{"formula": "ordered Hf0.5Zr0.5C", "sg": "R-3m, rhombohedral", "case": "(10-10)-oriented surface, film 5.7 angstroms in thickness", "xc": "PW91", "work function [eV]": 3.96}
{"formula": "ordered SnSe0.5S1.5", "sg": "P-3m1, trigonal", "case": "free-standing 2D crystal, layer count 1", "xc": "r2SCAN+D3(BJ)", "ionization potential [eV]": 6.80}
{"formula": "ordered In0.2Ga0.4Al0.4Sb", "sg": "R3m, rhombohedral", "case": "(11-20)-oriented surface, film 4.5 angstroms in thickness", "xc": "SevenNet-0 (machine-learned potential)", "surface energy [J/m²]": 0.31}
{"formula": "zinc-blende carborundum", "expt.": "formation enthalpy -65.3 kJ/mol (β, cubic, 298 K)", "xc": "r²SCAN", "remark": "doubtful: it includes the strain energy of another functional's geometry", "formation energy [eV per atom]": -0.36}
{"formula": "BaNiS2", "sg": "P4/nmm, tetragonal", "expt.": "volume 21.82 Å³/atom (diffraction)", "xc": "GGA-PBE", "volume [Å³ per atom]": 22.3}
{"formula": "ordered SrHf0.5Ti0.5O3", "sg": "I4/m, tetragonal", "case": "N substitutional on O (N(O)) (6-fold site), 1-in-18 replacement", "xc": "GGA-PBE", "substitution energy [eV]": 5.37}
{"formula": "HfPdSi", "sg": "Pnma", "case": "Zr substituting for Hf, 12.5% Zr", "xc": "GGA-PBEsol", "lattice constant a [Å]": 6.536, "lattice constant b [Å]": 3.846, "lattice constant c [Å]": 7.531, "mean distance from the doped site to its 15 nearest neighbours [Å]": 3.028, "change in volume per atom [%]": 0.297}
{"formula": "α-SnO", "sg": "P4/nmm", "expt.": "formation enthalpy -286 kJ/mol (tetragonal)", "xc": "r2SCAN+D3(BJ)", "remark": "doubtful: it includes the strain energy of another functional's geometry", "formation energy [eV per atom]": -1.47}
{"formula": "CrO2 (chromium(IV) oxide)", "case": "(001)-oriented slab, thickness ≈ 7 Å, S substituted for the outermost O", "xc": "GGA-PBEsol", "net magnetic moment [μB per atom]": 0.67}
{"formula": "A15 wolfram", "case": "(001)-oriented surface, film 5.7 angstroms in thickness", "expt.": "W (Im-3m): mean surface energy 2.8 J/m² (solid-vapor surface)", "xc": "EAM (force field)", "surface energy [J/m²]": 2.38}
{"formula": "Pd (palladium)", "case": "(10-10)-oriented slab, thickness ≈ 14 Å, Rh substituted for the outermost Pd", "xc": "GGA-PBE", "remark": "doubtful", "net magnetic moment [μB per atom]": 0.13}
{"formula": "ZrSSe", "sg": "C2/m", "xc": "PBE+D3(BJ)", "lattice constant a [Å]": 13.35, "lattice constant b [Å]": 3.689, "lattice constant c [Å]": 6.376, "β of the conventional cell [°]": 117.7}